At the PBE level, the (11-20) face of w-boron nitride in P6_3mc (film thickness 11.5 Å) shows a theoretical band gap of 4.00 eV. Measurements on bulk BN (phase not stated) find a band gap of 6.0 eV.
According to PBE, the (11-20) face of rhombohedral TaNbCN in R3m (film thickness 7.9 Å) has a theoretical band gap of 0.00 eV.
According to PBE, the (100) face of argutite (germania) (film thickness 6.7 Å) has a theoretical band gap of 2.14 eV. Experiment gives bulk GeO2 (rutile, P42/mnm) a band gap of 4.6 eV (single crystal, spectroscopic ellipsometry).
According to PBE0@PBE, tetragonal silver perrhenate in I4_1/a has a theoretical band gap of 4.53 eV.
At the GLLB-SC level, the (11-20) surface of CuPt-ordered Ga2PAs in R3m (5.9 Å film) shows a theoretical band gap of 0.87 eV. In the lab, bulk GaP0.5As0.5 (alloy, F-43m) shows a band gap of 2.05 eV.
According to r2SCAN, CdIn4As4Se in R3m has a theoretical band gap of 0.00 eV.
At the PBE0@PBE level, the (001) face of tetragonal LiBeAs (lithium beryllium arsenide) in P4/nmm (film thickness 12.1 Å) shows a theoretical band gap of 2.42 eV.
At the r2SCAN+rVV10 level, a 2D form of delta-gallium selenide (N = 2 layers) shows a theoretical band gap of 2.02 eV. Experimentally, GaSe (P63mc) has a band gap of 2.3 eV (film, 3 layers, 77 K, scanning tunnelling spectroscopy).
At the PBE level, orthorhombic GdLuO3 (gadolinium lutetium oxide) in Pnma shows a theoretical band gap of 2.93 eV.
At the rev-vdW-DF2 level, a sheet of WSTe in P-3m1 (1 layer) shows a theoretical band gap of 1.28 eV.
At the WC level, orthorhombic lithium disilicate in Ccc2 shows a theoretical band gap of 5.44 eV.
According to LDA, a (0001) thin film of silicon nitride (t ≈ 7 Å, outermost N atoms replaced with As) has a theoretical band gap of 1.21 eV.